Computed values

DFT-r2SCAN predicts that LaGaZn (space group C2/m) has an intrinsic resistivity at 300 K of 62.9 uOhm cm.
DFT-PBEsol predicts that HfNiSi (space group I4/mmm) has an intrinsic resistivity at 300 K of 19.1 uOhm cm.
DFT-r2SCAN gives PtNiSi (space group P4/nmm) an intrinsic resistivity at 300 K of 10.1 uOhm cm. Experimentally, PtNiSi (P-62m) has a resistivity of 273 μΩ cm (polycrystal, 300 K, four-probe).
DFT-PBEsol predicts that TiSnTe (space group P4/nmm) (remark: doubtful) has an intrinsic resistivity at 300 K of 49.5 uOhm cm.
DFT-PBEsol predicts that Ta2W2Mo (space group I4mm) has an intrinsic resistivity at 300 K of 4.5 uOhm cm.
DFT-r2SCAN gives rocksalt InP an intrinsic resistivity at 300 K of 47.4 uOhm cm.
DFT-r2SCAN predicts that SrMgSi4 (space group P6/mmm) has an intrinsic resistivity at 300 K of 26.3 uOhm cm.
DFT-r2SCAN gives Ta2WGe6 (space group C222) an intrinsic resistivity at 300 K of 45.9 uOhm cm.
DFT-PBEsol gives Ba2AgCu (space group P4/mmm) an intrinsic resistivity at 300 K of 36.3 uOhm cm.
DFT-PBEsol gives MgTaAu2 (space group P4/mmm) an intrinsic resistivity at 300 K of 14.1 uOhm cm.
DFT-r2SCAN gives AgInSn (space group Ima2) an intrinsic resistivity at 300 K of 23.1 uOhm cm.
DFT-r2SCAN predicts that TiNb3B4 (space group Pmm2) has an intrinsic resistivity at 300 K of 14.7 uOhm cm.